DFT results

r2SCAN+D3(BJ) run on BiO₅V (C2/c, monoclinic) (remark: without LO-TO splitting) finished: maximum zone-center phonon frequency (no LO-TO splitting) = 904 cm-1
optB86b-vdW run on ordered Pd₅Zn₀.₅Hg₀.₅ (C2/m, monoclinic) finished: calculated Eg = 0.00 eV
MS-PBEl run on Al4PAs3 (R3m), -1% biaxial strain in the (0001) plane finished: calculated Eg^dir = 2.551 eV
PBEsol run on Hf5Cr (P4/mmm) finished: elastic tensor component C13 = 93.14 GPa, elastic tensor component C33 = 144.9 GPa, elastic tensor component C44 = 53.23 GPa, highest spin magnetic moment among all atomic sites = 1.065 μB, Poisson's ratio from the Hill-averaged bulk and shear moduli = 0.335, polycrystalline P-wave velocity = 3.616 km s⁻¹
PBEsol run on Al₈La₃Y (P3m1, trigonal) finished: mean atomic volume = 21.4 A^3/atom
PET-OMat-S (machine-learned potential) run on Co₂MgNb (P4/mmm, tetragonal), on the lattice of MgNbPt2 finished: softest optical mode frequency at q = 0 (negative if unstable) = 85.71 cm-1
PET-OMAD-S (machine-learned potential) run on Pt2SeS (Fmmm) finished: Debye temperature derived from elastic moduli = 183.4 K
HSE06 run on GeNi₅ (Cmmm, orthorhombic) finished: calculated Eg = 0.00 eV
PET-OMat-S (machine-learned potential) run on GaHfTa (P4/nmm, tetragonal) finished: mean atomic volume = 18.8 A^3/atom
PBEsol run on Ge (P4₃2₁2, tetragonal), +1.12% shear strain between [110] and [001] finished: strain energy = 0.394 meV per atom, shear stress = 0.551 GPa
TM run on CuGa₂LiS₄ (I4̄2m, tetragonal) (remark: doubtful: it includes the strain energy of another functional's geometry) finished: heat of formation = -0.81 eV per atom
optB88-vdW run on Ge₂LaPdSi (I4mm, tetragonal) finished: heat of formation = -0.60 eV per atom
LDA run on ordered HgS₀.₇₅Te₀.₂₅ (R3m, rhombohedral) finished: bulk modulus B = 61 GPa
HSE06 run on C₃MoSi₂ (P3m1, trigonal) finished: density of states within about 0.2 eV of the Fermi energy = 0.168 states/eV per atom
r2SCAN run on brownmillerite In₂O₅Sr₂, -0.8% uniaxial strain along [100] finished: distance from O to its farthest first-shell neighbor = 2.648 Å, mean lateral strain ε_lat = 0.261 %
HISS run on CoMn₈ (I4/mmm, tetragonal) (remark: not the ground state; doubtful) finished: calculated Eg = 0.00 eV
r2SCAN run on Ge₄TaV (C2/m, monoclinic), at 20 GPa finished: mean atomic volume = 13.8 A^3/atom
vdW-DF2 run on MgYScHfO6 (R3) finished: mean atomic volume = 12.9 A^3/atom
PBEsol run on AgBr₄CoCu (I4̄, tetragonal), +3% uniaxial strain along [110], other dimensions held finished: highest spin magnetic moment among all atomic sites = 2.288 μB, strain energy = 2.045 meV per atom, axial stress under uniaxial loading (tensile positive) = 0.826 GPa
HSE06 run on CuPS3 (P42/mnm), +3.6% uniaxial strain along [001], other dimensions held finished: calculated Eg = 2.27 eV [experiment: unstrained CuPS3 (P42/mnm): band gap = 2.2 eV (298 K, UV-vis diffuse reflectance)]
r2SCAN run on SeZn, +1.5% uniaxial strain along [110] (remark: without LO-TO splitting) finished: maximum zone-center phonon frequency (no LO-TO splitting) = 204 cm-1 [experiment: unstrained SeZn (zincblende, F-43m): highest zone-centre phonon = 207 cm⁻¹ (Raman scattering)]
rVV10 run on PbSe (I4/mmm, tetragonal) finished: Γ-point frequency of the computational cell's topmost phonon branch = 127.7 cm-1
PBEsol on HSE06 bands with spin–orbit coupling run on chalcopyrite P₂SiZn finished: isotropically averaged electron mobility μe at 300 K = 602.3 cm²/(V s), basal-plane component of the electron mobility tensor at 300 K = 766.7 cm²/(V s), μe,∥c (300 K) = 273.6 cm²/(V s), isotropically averaged hole mobility (T = 300 K) = 366.4 cm²/(V s), μh (⊥ c, 300 K) = 337.6 cm²/(V s), out-of-plane (c-axis) hole mobility at 300 K = 424.0 cm²/(V s) [experiment: electron mobility = 100 cm²/(V s) (chalcopyrite), hole mobility = 25 cm²/(V s) (295 K)]
PBEsol run on AuCdRhZn₃ (I4/mmm, tetragonal) finished: mean atomic volume = 15.1 A^3/atom
PBEsol run on Bi₂Cs₂SrZn (P4̄m2, tetragonal) finished: bulk modulus B = 17 GPa
PBEsol+DMFT run on CrCdAlF6 (P312) finished: long-time d-shell moment in the paramagnet (maximum over sites) = 2.936 μB, maximum equal-time d-shell moment = 3.016 μB
PBEsol run on cubic BaFeO3 (Pm-3m), at 1.5 GPa finished: softest optical mode frequency at q = 0 (negative if unstable) = 176.8 cm-1
optB88-vdW run on IrRh₅W₂ (Amm2, orthorhombic) (remark: doubtful: it includes the strain energy of another functional's geometry) finished: heat of formation = -0.29 eV per atom
r2SCAN run on AsLa₂NbO₈ (I4̄m2, tetragonal), +2% biaxial strain in the (100) plane finished: c = 6.862 Å, density ρ = 4.894 g/cm^3, nearest-neighbor distance averaged over all atoms = 1.888 Å, shortest Nb–X distance (X in the first shell) = 1.849 Å, distance from Nb to its farthest first-shell neighbor = 1.854 Å, ε⊥ (normal to the (100) plane) = -1.232 %
r2SCAN run on HfMnN₂ (P3m1, trigonal), on the lattice of ZnHfN2 (remark: without LO-TO splitting) finished: maximum zone-center phonon frequency (no LO-TO splitting) = 694 cm-1
r2SCAN run on Cr₂N₆Ti₃V (C2/m, monoclinic) finished: total magnetic moment per atom = 0.53 μB per atom
HSE06+D3(BJ) run on Pt₂Se₅TaTe (Cm, monoclinic) finished: density of states within about 0.4 eV of the Fermi energy = 0.206 states/eV per atom